DFT results

orthorhombic Th4N2Bi2SO in C222, orthorhombic; PBEsol; threshold energy for strong absorption (10 per micrometer): 0.745 eV; reflectivity at 589 nm: 43.01 %; n(589 nm): 4.219; extinction coefficient at 589 nm: 1.541; n(193 nm): 1.477; extinction coefficient at 193 nm: 1.768
body-centered cubic silver(I) phosphate, +1.5% biaxial strain parallel to (001); r2SCAN; threshold energy for strong absorption (10 per micrometer): 4.043 eV; reflectivity at 589 nm: 12.61 %; n(589 nm): 2.099; extinction coefficient at 589 nm: 0.063; n(193 nm): 2.021; extinction coefficient at 193 nm: 0.977; vs experimental value: unstrained Ag3PO4 (P-43n): refractive index 1.975 (powder, at 589 nm, grain immersion in index oils)
trigonal CaSn2S3 in P-3m1, trigonal; mTASK; threshold energy for strong absorption (10 per micrometer): 2.595 eV; reflectivity at 589 nm: 29.71 %; n(589 nm): 3.395; extinction coefficient at 589 nm: 0.063; n(193 nm): 1.248; extinction coefficient at 193 nm: 2.400
monoclinic Mo3WSe12 in Cm, monoclinic; HSE06; threshold energy for strong absorption (10 per micrometer): 1.398 eV; reflectivity at 589 nm: 44.39 %; n(589 nm): 4.069; extinction coefficient at 589 nm: 1.890; n(193 nm): 1.350; extinction coefficient at 193 nm: 1.547